Computed values

AgLuSe2 (space group No. 19) (+2.4% uniaxial strain along [100]) was studied in PBEsol, where its volume per atom equals 23.1 Å^3/atom.

Within PBEsol, chalcopyrite CuInS2 is found to have a volume per atom of 20.8 Å^3/atom. As measured, it has a volume of 21.04 Å³/atom (diffraction).

Within PBE+D3(BJ), Mo3S6Se2Ta (space group No. 6) (-1% biaxial strain in the (001) plane) is found to have an E_strained − E_unstrained of 2.946 meV per atom and an average in-plane normal stress (+ tensile, − compressive) of -2.653 GPa.

Within PBE, NbW2Mo (space group Pmmm) (-1.5% biaxial strain in the (001) plane) is found to have a calculated energy band gap of 0.00 eV.

Within PET-MAD-S 1.6+D3(BJ) (machine-learned potential), CuLi2Sb (space group No. 216) (+1% biaxial strain in the (001) plane) is found to have a volume per atom of 15.1 Å^3/atom.

PdNiGe4 (space group R-3m) was studied in PBEsol, where its DOS within ~0.2 eV of E_F equals 0.383 states/eV per atom.

Within PET-MAD-S 1.6 (machine-learned potential), S4TiTl2Zn (space group No. 12) (+3% shear strain between [100] and [010]) is found to have an E_strained − E_unstrained of 1.280 meV per atom and a shear stress of 0.617 GPa.

CaCr2O6Sr2 (space group No. 139) was studied in r2SCAN, where its largest atomic spin magnetic moment equals 2.810 μ_B.

Cr3Fe3Sn2 (space group No. 187) was studied in PBE, where its DOS within ~0.2 eV of E_F equals 0.695 states/eV per atom, its spin polarization ratio near the Fermi energy equals 21.77 % and its largest atomic spin magnetic moment equals 2.217 μ_B.

Within PBE, Ag4Li2NiPt (space group No. 166) is found to have a mass density of 9.327 g/cm^3, a mean NN distance of 2.659 Å, an a-axis length of 4.445 Å, a cell length c of 21.82 Å and an average distance from the Ag site to its 8 nearest neighbors of 2.728 Å.

A nanosheet of GaTe (+1% uniaxial strain in its plane, at right angles to a shortest lattice vector) was studied in PBEsol+D3(BJ), where its lowest Γ-point phonon frequency excluding acoustic modes (imaginary reported as negative) equals 40.19 cm⁻¹.

wurtzite MgO (space group No. 186) was studied in GW (G0W0@PBE), where its calculated smallest valence-to-conduction band gap at the same k-point equals 5.713 eV. In experiments on MgO (Fm-3m), the band gap is 7.8 eV.

Within PET-OMat-S (machine-learned potential), wurtzite ZnS (space group P63mc) (+2.4% shear strain between [11-20] and [1-100]) is found to have a lowest Γ-point phonon frequency excluding acoustic modes (imaginary reported as negative) of 73.03 cm⁻¹.

Within PBE0@PBE, O3SnZn (space group No. 12) is found to have a calculated energy band gap of 3.33 eV. In the lab, O3SnZn (R-3) shows a band gap of 3.7 eV (powder, optical absorption).

Within r2SCAN, alpha-NaAlO2 (space group R-3m) (+1% uniaxial strain along [1-100]) (remark: doubtful) is found to have a directionally averaged hole effective mass (harmonic mean) of 2.326 m_0.

BiO6Ru2Ti (space group No. 146) was studied in MACE-MPA-0 (machine-learned potential), where its bulk modulus equals 186 GPa.

Within PBEsol, AgAuS (space group No. 63) is found to have a volume per atom of 19.9 Å^3/atom.

Within PBEsol, Ca2Pb3Sn3 (space group No. 115) (remark: doubtful) is found to have a DOS within ~0.2 eV of E_F of 0.424 states/eV per atom.

Within PBE, VFe2P2 (space group Pbcm) is found to have an a-axis length of 6.766 Å, a b-axis length of 6.760 Å and a cell length c of 4.960 Å.

MgZn2O3 (space group C222) was studied in AM05, where its total energy with respect to the I-4m2-ordered phase equals -2.095 meV per atom.

Within PBEsol, NiSi2Ti (space group No. 31) is found to have a DOS within ~0.2 eV of E_F of 0.369 states/eV per atom.

Br5Cd2ClFe (space group No. 156) was studied in HSE06, where its calculated energy band gap equals 0.00 eV.

Within LDA, O3RuSr (space group No. 63) is found to have a DOS within ~0.2 eV of E_F of 0.635 states/eV per atom.

Within PBE, V2S5 (space group Cmmm) (at 1.5 GPa) is found to have a DOS within ~0.2 eV of E_F of 0.517 states/eV per atom, a spin polarization ratio near the Fermi energy of 16.31 % and a largest atomic spin magnetic moment of 0.599 μ_B.